Simulation summary

Q: What does DFT-r2SCAN give for a Sn-for-Pt substitution (Sn$_\text{Pt}$) (site 3 of 3) in Pt$_{3}$Al (P4/mbm, tetragonal) (1 out of 24) (remark: doubtful: a label or description may not fit the structure that was computed)?
A: The mean distance between the dopant and its 12 nearest neighbours is 2.830 Å.

Task: estimate the DFT-HSE06 result for Cu4P4As3N5 (P1).
Answer: calculated bandgap 0.95 eV

Task: estimate the DFT-r2SCAN result for Ta$_{5}$NbW$_{6}$(001) (Immm, orthorhombic) (6.8 Å thick film).
Answer: calculated bandgap 0.00 eV

Q: What does DFT-PBEsol give for Ag$_{4}$Cu$_{3}$Al(11$\bar{2}$0) (R3m, rhombohedral) (4.2 Å thick film)?
A: The vacuum work function is 4.49 eV.

Task: estimate the DFT-PBEsol result for the (11-20) surface of SrNiTeO6 (P312) (10.0 Å film) (remark: doubtful: the cells may be in different spin or electronic states, so their differences needn't come from the stated change).
Answer: surface energy 1.38 J/m^2

Q: What does DD-r2SCANH give for the neutral K vacancy (V$_\text{K}$) (6-fold site) in K$_{2}$SnSe$_{3}$ (P$\bar{1}$, triclinic) (36-atom host supercell)?
A: The calculated largest eigenvalue gap in the neighborhood of the Fermi level is 2.303 eV, the calculated E$_{LUMO}$ − E$_{HOMO}$ is 2.303 eV, the total spin magnetic moment of the cell is 1 μB and the largest on-site spin moment is 0.285 μB.

Task: estimate the DFT (LDA) result for NiAu$_{2}$ (I4/mmm, tetragonal).
Answer: DOS within ~0.2 eV of E$_{F}$ 0.874 states/eV per atom and average electron speed at the Fermi level 3.548 10⁵ m/s

Q: What does SOGGA give for Zn$_{4}$STe$_{3}$ (I$\bar{4}$2m, tetragonal)?
A: The hole effective mass m$_{h}$* harmonically averaged over directions is 0.209 m_e.

Task: estimate the DFT-PBEsol result for the neutral Si vacancy (V$_\text{Si}$) (site 7 of 8) in HfTiNi$_{2}$Si$_{8}$ (P1, triclinic) (36-atom host supercell, chemical potentials taken from the elemental phases).
Answer: defect formation enthalpy ΔH$_{f}$ 1.71 eV

Task: estimate the DFT-PBEsol result for Cd substituting for Al (site 3 of 3) in In2Ga2Al3As7 (Cm) (1 in 9).
Answer: substitutional energy 1.24 eV

Task: estimate the DFT-r2SCAN result for BaBF$_{5}$ (Amm2, orthorhombic).
Answer: electron band mass 0.57 m_e

Q: What does HSEsol give for a C-for-Si substitution (C$_\text{Si}$) (6-fold site) in Fe$_{3}$Al$_{2}$Si$_{3}$ (P$\bar{1}$, triclinic) (1 out of 12)?
A: The calculated largest eigenvalue gap in the neighborhood of the Fermi level is 1.023 eV and the calculated E$_{LUMO}$ − E$_{HOMO}$ is 1.023 eV.
When undoped Fe3Al2Si3 (P-1) is measured, the band gap is 0.18 eV (polycrystal, Arrhenius plot of resistivity).

Task: estimate the DFT-HSE06 result for Pt$_{4}$Cu(110) (I4/m, tetragonal) (4.3 Å thick film).
Answer: DOS within ~0.2 eV of E$_{F}$ 0.795 states/eV per atom

Task: estimate the DFT-HSE06 result for the (010) surface of SrAgCrTe3 (P21/m) (8.4 Å film).
Answer: VBM depth below vacuum 4.98 eV

Task: estimate the DFT (LDA) result for La$_{2}$Au$_{2}$Ga(100) (P4/mbm, tetragonal) (15.7 Å thick film).
Answer: vacuum work function 3.42 eV

Task: estimate the DFT-PBEsol result for Hf$_{4}$NbN$_{5}$ (I4/m, tetragonal).
Answer: ΔE$_{f}$ -1.75 eV/atom

Task: estimate the PBEsol+DMFT result for Ir$_{2}$CoAl(11$\bar{2}$0) (P3m1, trigonal) (4.1 Å thick film).
Answer: long-time d-shell moment in the paramagnet (maximum over sites) 0.936 μB, highest instantaneous on-site magnetic moment of the d electrons 1.625 μB and mass enhancement m*/m 1.854

Task: estimate the SevenNet-0 (machine-learned potential) result for Rb$_{2}$MgHF$_{3}$ (Immm, orthorhombic).
Answer: modulus of rigidity (Hill average) 19.34 GPa, VRH Young's modulus 48.35 GPa, VRH Poisson's ratio 0.250, longitudinal sound speed in the polycrystalline material 4.125 km s⁻¹, polycrystalline transverse sound velocity 2.382 km s⁻¹ and Debye temperature from elastic wave velocities 302.6 K

Task: estimate the DFT (LDA) result for ZrTaSi(100) (P4/nmm, tetragonal) (7.6 Å thick film) (remark: doubtful: it includes the strain energy of another functional's geometry).
Answer: surface energy 2.74 J/m^2

Task: estimate the DFT-r2SCAN result for Hf$_{4}$TiN$_{5}$(110) (I4/m, tetragonal) (5.0 Å thick film).
Answer: mean nearest-neighbour distance 2.118 Å, slab thickness d between the centres of the outermost atoms 3.902 Å and minimum interatomic distance 2.099 Å

Q: What does DFT-HSE06 give for Ti$_{6}$Ni$_{7}$ (R$\bar{3}$m, rhombohedral)?
A: The DOS within ~0.4 eV of E$_{F}$ is 0.678 states/eV per atom.

Q: What does DFT-r2SCAN give for the (11-20) surface of Si4C (R-3m) (5.2 Å film)?
A: The mean nearest-neighbour distance is 2.037 Å, the slab thickness d between the centres of the outermost atoms is 4.569 Å and the minimum interatomic distance is 1.798 Å.

Task: estimate the r2SCAN-L result for a Nb-for-Ta substitution (Nb$_\text{Ta}$) in Ti$_{3}$Ta$_{2}$C$_{4}$ (C2/m, monoclinic) (1 out of 6) (remark: doubtful: it includes the strain energy of another functional's geometry).
Answer: substitutional energy 0.06 eV

Task: estimate the PET-OMAD-S (machine-learned potential) result for RuPtAl$_{4}$(11$\bar{2}$0) (R$\bar{3}$m, rhombohedral) (4.1 Å thick film).
Answer: surface energy 1.40 J/m^2

Q: What does DFT-HSE06 give for the neutral F vacancy (V$_\text{F}$) (site 2 of 3) in K$_{3}$Ni$_{2}$F$_{7}$ (I4/mmm, tetragonal) (24-atom host supercell) (remark: not the ground state)?
A: The mean outward relaxation of the nearest neighbours around the defect is -0.095 Å and the largest displacement of a host atom is 0.130 Å.

Task: estimate the DFT-PBEsol result for IrCu$_{3}$ (R$\bar{3}$m, rhombohedral) (remark: doubtful).
Answer: average electron speed at the Fermi level 4.782 10⁵ m/s

Task: estimate the optB88-vdW result for YHBrI (P6$_{3}$mc, hexagonal).
Answer: hole effective mass m$_{h}$* harmonically averaged over directions 1.001 m_e

Task: estimate the PBEsol+D3(BJ) result for CsGaCl$_{3}$(010) (P$\bar{1}$, triclinic) (13.3 Å thick film).
Answer: E$_{vac}$ − E$_{CBM}$ 2.08 eV

Task: estimate the DFT-PBEsol result for the (010) surface of Rb2CuVS4 (Fddd) (6.6 Å film).
Answer: VBM depth below vacuum 4.26 eV

Task: estimate the PET-OMAD-S (machine-learned potential) result for the neutral Rh vacancy (V$_\text{Rh}$) (site 1 of 3) in Ti$_{4}$Rh$_{5}$Cu (P4/mmm, tetragonal) (40-atom host supercell, chemical potentials taken from the elemental phases).
Answer: defect formation enthalpy ΔH$_{f}$ 2.40 eV

Task: estimate the DFT-HSE06 result for a Zr-for-Hf substitution (Zr$_\text{Hf}$) (18-fold site) in Hf$_{2}$Ni$_{12}$P$_{7}$ (P$\bar{6}$, hexagonal) (1 out of 4).
Answer: substitutional energy -0.44 eV

Q: What does SevenNet-0 (machine-learned potential) give for the neutral S vacancy (V$_\text{S}$) (site 2 of 2) in Mn$_{2}$CrGeS$_{6}$ (R3, rhombohedral) (30-atom host supercell, chemical potentials taken from the elemental phases)?
A: The defect formation enthalpy ΔH$_{f}$ is 1.16 eV.